Computed values

compound	symmetry	case	method	remark	result	measured
Np2KSe6	Immm	-	GGA-PBEsol	-	volume 25.7 Å³/atom	volume 26.72 Å³/atom (296 K, diffraction)
Ti3MoRu2	P4/mmm	-	HSE06 hybrid DFT	doubtful: it includes the strain energy of another functional's geometry	formation energy -0.67 eV/atom	-
In2MoTi3	Cmmm	-	GGA-PBEsol	-	density of states within about 0.2 eV of the Fermi level 0.464 states/eV per atom; shear modulus (Hill average) 57.66 GPa; Young's modulus (Hill average) 150.7 GPa; Poisson's ratio (Hill average) 0.307; longitudinal speed of sound in a polycrystal 5.256 km/s; transverse speed of sound in a polycrystal 2.776 km/s	-
Au3Ca2As4	P4mm	-	MACE-MPA-0 (machine-learned potential)	-	volume 21.9 Å³/atom	-
W2NbGe2Si4	Fmm2	ε_[010] = -1.5%, uniaxial	GGA-PBEsol	-	density of states within about 0.2 eV of the Fermi level 0.284 states/eV per atom; energy relative to the unstrained cell 4.386 meV/atom; uniaxial stress, positive in tension -6.759 GPa	-
Sn3Pd	Cmce	-1% biaxial strain parallel to (001)	r2SCAN meta-GGA	-	longest distance from Pd to its first shell of neighbours 2.945 Å; strain normal to the (001) plane 0.772 %	-
SnCa6SiNF	F-43m	-	PET-MAD-S 1.6 (machine-learned potential)	-	longitudinal speed of sound in a polycrystal 5.802 km/s; transverse speed of sound in a polycrystal 3.633 km/s; elastic Debye temperature 421.4 K	-
Mo3W2V2	C2/m	-2.25% biaxial strain parallel to (001)	r2SCAN meta-GGA	-	volume 14.7 Å³/atom	-
Zr2Al2TeSe	P4mm	-	HSE06 hybrid DFT	-	calculated band gap 0.00 eV	-
Pd4PtFe5	Cmmm	-	DFT-LDA	-	density of states within about 0.2 eV of the Fermi level 0.658 states/eV per atom; spin polarisation near the Fermi level -54.73 %; largest spin moment on one atom 2.912 μB	-
In2Cu	P-3m1	-	r2SCAN meta-GGA	-	calculated band gap 0.00 eV	-
SnZnSSe	P3m1	-	rev-vdW-DF2	-	hole mass (harmonic mean over directions) 0.369 m_e	-
Lu4GeAsSe2	P2/m	-	HSE06 hybrid DFT	-	calculated band gap 0.00 eV	-
Sn2Hf2C3O	R-3m	under 15 GPa pressure	HSE06 hybrid DFT	-	density of states within about 0.2 eV of the Fermi level 0.253 states/eV per atom; shear modulus (Hill average) 113.1 GPa; Young's modulus (Hill average) 295.2 GPa; elastic constant C11 496.7 GPa; elastic constant C12 153.2 GPa; elastic constant C13 143.2 GPa	-
InGaO3	P2/m	-	MACE-MPA-0 (machine-learned potential)	-	volume 18.5 Å³/atom	InGaO3 (P63/mmc): volume 11.42 Å³/atom (diffraction)
MgPbSeTe	P2/m	-	vdW-DF2	-	calculated smallest direct gap 0.664 eV	-